barium thiocyanate (C2/c, monoclinic) | r2SCAN | volume 21.9 Å³ per atom [experiment: volume = 21.29 Å³/atom (diffraction)]
PbRhSr (C2/m, monoclinic) | r2SCAN | volume 27.0 Å³ per atom